First-principles data

## Zr3Al (space group Pm-3m, No. 221)
r2SCAN0 results
net spin moment: 0.00 Bohr magnetons per atom

## B2 HfCo (space group Pm-3m, No. 221)
revPBE+D3 results
spin moment per Hf atom: 0.04 μ_B
spin moment per Co atom: 1.02 μ_B

## Be (space group P63/mmc, No. 194)
vdW-DF3-opt2 results
bulk modulus K: 123 GPa
experiment: bulk modulus = 109 GPa (298 K)

## Ti3AlC2 (space group P63/mmc, No. 194)
rVV10 results
remark: without LO-TO splitting
highest phonon wavenumber at q = 0 (without LO–TO splitting): 644 1/cm
experiment: highest zone-centre phonon = 658 cm⁻¹ (Raman scattering)

## CeAl2 (space group Fd-3m)
DFT (r2SCAN) results
net spin moment: 0.36 Bohr magnetons per atom

## Sc5Pb3 (space group P63/mcm)
vdW-DF2 results
net spin moment: 0.00 Bohr magnetons per atom

## WB4 (space group P63/mmc, No. 194)
LAK results
volume: 8.4 Å³ per atom

## B1 KF
SCAN results
v_L: 4.85 km/s
transverse sound velocity: 2.64 km/s
Θ_D: 323 K
experiment: longitudinal speed of sound = 4.63 km/s (rock salt, 300 K, Hill average of single-crystal constants, ultrasonic pulse), transverse speed of sound = 2.549 km/s (rock salt, 300 K, Hill average of single-crystal constants, ultrasonic pulse), Debye temperature = 336 K (calorimetric, low-temperature limit)

## 1:2 ordered perovskite Ba3MgNb2O9
revPBE results
a-axis length: 5.867 Å
lattice constant c: 7.199 Å
experiment: a = 5.776, c = 7.089 Å (perovskite, ceramic)

## BaZnF4 (space group Cmc21, No. 36)
r2SCANh results
enthalpy of formation: -3.46 eV atom⁻¹

## spinel ZnGa2O4 (space group Fd-3m, No. 227)
LAK results
remark: without LO-TO splitting
highest phonon wavenumber at q = 0 (without LO–TO splitting): 701 1/cm
experiment: highest zone-centre phonon = 706 cm⁻¹ (powder, Raman)

## KV4O10 (space group Cmcm)
r2SCANh results
volume: 13.1 Å³ per atom
experiment: volume = 13.26 Å³/atom (diffraction)

## C15 SmRh2
vdW-DF2 results
remark: 4f moments left out
net spin moment: 0.00 Bohr magnetons per atom
experiment: saturation moment per atom = 0.177 μB (cubic Laves)

## KIn(TeO3)2 (space group Pnma, No. 62)
vdW-DF2 results
a-axis length: 13.710 Å
lattice parameter b: 6.004 Å
lattice constant c: 8.619 Å
experiment: a = 13.304, b = 5.834, c = 8.251 Å (298 K, diffraction, on the paper's own axes)

## chalcopyrite CdSiAs2, r²SCAN-relaxed geometry
hybrid DFT (HSE06) results
remark: on the structure from r²SCAN, of the electrons alone, at long wavelengths
refractive index n: 3.26
double refraction: 0.0200

## Pd2In3 (space group P-3m1, No. 164)
hybrid DFT (HSE06) results
volume: 20.1 Å³ per atom

## rock salt PrAs
SCAN results
enthalpy of formation: -1.71 eV atom⁻¹
experiment: formation enthalpy = -73.4 kcal/mol (NaCl structure)

## monoclinic GaTe (space group C2/m)
DFT (PBEsol) results
static dielectric constant: 12.9
experiment: static permittivity = 9.7 (along c)

## SrMn2As2 (space group P-3m1)
PBE+U results
theoretical direct gap E_g^dir: 1.03 eV

## Mo (space group Im-3m, No. 229)
DFT (r2SCAN) results
volume: 15.6 Å³ per atom
experiment: volume = 15.57 Å³/atom (diffraction)

## Magnéli phase V5O9
r2SCANh results
theoretical VBM–CBM gap: 0.86 eV
experiment: band gap = 0.2 eV

## K3GdF6 (space group P21/c, No. 14)
vdW-DF3-opt2 results
remark: without LO-TO splitting
highest phonon wavenumber at q = 0 (without LO–TO splitting): 451 1/cm

## CeRhAs (space group Pnma, No. 62)
MS2 results
volume: 18.9 Å³ per atom
experiment: volume = 19.92 Å³/atom (diffraction)

## C15 GdFe2 (space group Fd-3m, No. 227)
r2SCAN0 results
net spin moment: 1.08 Bohr magnetons per atom
experiment: net moment = 1.31 μB/atom (at 5 K, by SQUID magnetometry, on a polycrystal)